| Compound | Space group | expt. | Functional | Mean atomic volume [Å³/atom] |
|---|---|---|---|---|
| C16H14O6Zn | P21 | - | r2SCAN+rVV10 | 8.9 |
| Mn₄Fe₂P₃ | Amm2 | - | r²SCAN | 12.3 |
| AlVWO6 | P-31c | - | r2SCAN+U | 10.2 |
| Hf3Ti3NiSb2 | P-62m | - | r²SCAN | 19.2 |
| CdFeNpO₆ | P4₂nm | - | r2SCAN+U | 12.7 |
| RbICl₆ | C2/c | - | r2SCAN+rVV10 | 28.2 |
| CuSc2B4O10 | P21/c | - | r²SCAN | 8.4 |
| CaCu₂GaGe | Imm2 | - | r²SCAN | 17.4 |
| C₁₃H₁₄N₂O₆ | P1 | volume = 9.85 Å³/atom (295 K, diffraction) | r2SCAN+rVV10 | 9.2 |
| lutecium (Lu) | R3̄m | Lu (P63/mmc): volume = 29.69 Å³/atom (diffraction) | r²SCAN | 29.0 |
| NpF3 | P63/mmc | - | r²SCAN | 13.4 |
| Sc₃Co | P2₁2₁2₁ | - | r²SCAN | 20.1 |
| Ca2LaAu3 | Cmmm | - | r²SCAN | 24.6 |
| K₃Ca(CO₃)(PO₄) | P2₁/m | - | r²SCAN | 15.3 |
| CrNiRhPt | Pmmm | - | r²SCAN | 13.3 |
| FrIn₃Cl₈ | P3̄m1 | - | r2SCAN+rVV10 | 42.0 |
| Tl2CaCeSe4 | P2/m | - | r2SCAN+rVV10 | 29.3 |
| FeIr₃Al₂ | P4/mmm | - | r²SCAN | 13.5 |
| La₅Y₄Mg | P4/mmm | - | r²SCAN | 35.1 |
| Ca₃Ni₆RuB₂ | R3̄m | - | r²SCAN | 13.5 |
| Np(SeO3)2 | P21/c | volume = 14.45 Å³/atom (296 K, diffraction) | r²SCAN | 14.8 |
| La₃Ru₂Sn₂ | Immm | - | r²SCAN | 27.8 |
| TbErI₆ | C2 | - | r2SCAN+rVV10 | 42.1 |
| CoNiSb | P4/nmm | - | r²SCAN | 15.3 |
| Ba₂As₃ | P2₁/c | - | r2SCAN+rVV10 | 30.8 |
| MgTe₃O₈ | C2/c | - | r²SCAN | 12.4 |
| C₁₃H₉IN₂O₂ | P1̄ | - | r2SCAN+rVV10 | 11.0 |
| TiRhZn | P4mm | - | r²SCAN | 14.6 |
| gold(II) fluoride (AuF₂) | Cmce | - | r2SCAN+rVV10 | 14.8 |
| KCu₂TcCl₈ | P1̄ | - | r2SCAN+U+rVV10 | 24.4 |
| PdCr₂Ta₄Se₁₂ | C2/m | - | r2SCAN+rVV10 | 22.2 |
| BaSr₂SiO | P4/mmm | - | r2SCAN+rVV10 | 27.1 |